Computed values

Calculations on the point defect In_Mg in ordered Mg0.5Cd0.5O [P-4m2] (1 in 8) with DFT-PBEsol yield a cell parameter a of 3.400 Å, a c-axis lattice parameter of 4.922 Å, an average of the 4 shortest interatomic distances from the doping site of 2.093 Å and an atomic volume change ΔΩ/Ω_0 of 2.151 %.

Calculations on the neutral point defect H_i in ordered Sn0.25Ge0.25Si0.5O2 [Imm2] (36-atom cell, from the pure elements) with DFT-PBE (remark: doubtful: it includes the strain energy of another functional's geometry) yield a defect formation enthalpy ΔH_f of 1.99 eV.

Calculations on the (001) surface of SrSi2 [P4132] (9.8 Å film) with hybrid DFT (HSE06) yield an E_vac − E_F of 3.82 eV.

Calculations on a thin film exposing the (10-11) face of OTi (about 7 Å thick, with N for the outermost O) with DFT (LDA) (remark: doubtful) yield an E_vac − E_F of 3.99 eV.

Calculations on O6SnTi2 [C222] with SevenNet-l3i5 (machine-learned potential) yield a V/N of 21.6 Å^3/atom.

With DFT-PBEsol, we obtain for a (001)-oriented surface of ordered Ge0.5Si0.5O2 [P21] (7.0 Å film) a surface formation energy of 1.57 J m⁻².

Calculations on a free-standing 2D crystal of 2H-S2W [P63/mmc] (4 layers) with DFT (LDA) yield an EA of 4.28 eV. Measurements on S2W (R3m) find an electron affinity of 3.62 eV (film, 1 layer, inverse photoemission with UPS).

With optB86b-vdW, we obtain for CNNbTi [R3m] an electronic DOS in a window of about ±0.4 eV centered on the Fermi energy of 0.349 states/eV per atom.

Calculations on the neutral point defect V_S in GeS [R3m] (32-atom cell, S-rich) with DFT-PBEsol (remark: doubtful) yield a defect formation enthalpy ΔH_f of 1.99 eV.

With revPBE, we obtain for a (110)-oriented surface of OSZn2 [P4/mmm] (9.5 Å film) a surface formation energy of -0.14 J m⁻².

Calculations on the neutral point defect V_Zr in ordered ZrGe0.5Si0.5S [P-4m2] (24-atom cell, from the pure elements) with DFT-PBEsol yield a defect formation enthalpy ΔH_f of 4.48 eV.

With DFT (r2SCAN), we obtain for a sheet of Pt2Se3Te [P3m1] (1 layer) (remark: doubtful) an EA of 5.09 eV.

Calculations on a (100)-oriented surface of ordered InP0.8As0.2 [Imm2] (8.5 Å film) with PBE+D3(BJ) (remark: doubtful: it includes the strain energy of another functional's geometry) yield a surface formation energy of 0.75 J m⁻².

Calculations on a (110)-oriented surface of galena (PbS) [Fm-3m] (6.3 Å film) with DFT-PBEsol yield a surface formation energy of 0.65 J m⁻².

Calculations on the (010) surface of AuGaO3 [Cc] (6.3 Å film) with PBE+D3(BJ) yield an EA of 5.03 eV.

With DFT (LDA), we obtain for a (110)-oriented surface of rutile-type O2Si (14.7 Å film) a surface formation energy of 1.68 J m⁻². In experiments on O2Si (amorphous), the mean surface energy is 0.27 J/m² (surface enthalpy).